Computed values

ScV₂ in P6/mmm, (0001)-plane biaxial strain: +3%; DFT-LDA; calculated band gap: 0.00 eV
C₂₄H₅₆BiI₉N₄ in P1̄, +3% [010] uniaxial strain; HSE06 hybrid DFT; calculated band gap: 2.86 eV [expt.: unstrained C24H56BiI9N4 (P-1): optical gap 1.58 eV (absorption onset)]
NaSrHgBi in F4̄3m, (001)-plane biaxial strain: -3%; PBEsol+D3 (remark: doubtful: the gap is so narrow that the bands may be crossed or inverted); calculated band gap: 0.09 eV
ludlockite PbFe₄As₁₀O₂₂, (001)-plane biaxial strain: +1%; HSE06 hybrid DFT (remark: not the ground state); calculated band gap: 2.44 eV
Co₂B in I4/mcm, -0.5% [110] uniaxial strain; HSE12s (remark: doubtful: it relaxed to a cell whose proportions differ from the given one's by over 8%); calculated band gap: 0.00 eV [expt.: unstrained Co2B (I4/mcm): band gap 0 eV (a metal, no gap)]
VSn₂Se₆ in C2/m, +2% [010] uniaxial strain; PBEsol+DMFT; calculated band gap: 0.00 eV
SrYF₅ in C2/c; HSE06 hybrid DFT; calculated band gap: 9.46 eV
Y₄PbPTe₂ in Imma; DFT-LDA; calculated band gap: 0.00 eV